According to PBEsol, B1 titanium(IV) carbide has an elastic constant C44 of 174.4 GPa, a Poisson's ratio (Hill average) of 0.211, a longitudinal speed of sound in a polycrystal of 10.19 km/s, a transverse speed of sound in a polycrystal of 6.162 km/s and an elastic Debye temperature of 944.3 K. Measurements on it find a C44 of 175 GPa (NaCl structure), a Poisson's ratio of 0.19, a longitudinal speed of sound of 10.09 km/s (ceramic, 96% dense, pulse-echo ultrasonic), a transverse speed of sound of 6.1 km/s (ceramic, 96% dense, pulse-echo ultrasonic) and a Debye temperature of 860 K (calorimetric).
At the PBE+rVV10L level, Ni₂CoCu₃P₃ (space group Amm2) (-1.5% (010) biaxial strain) shows a density of states at the Fermi level of 0.520 states/eV per atom.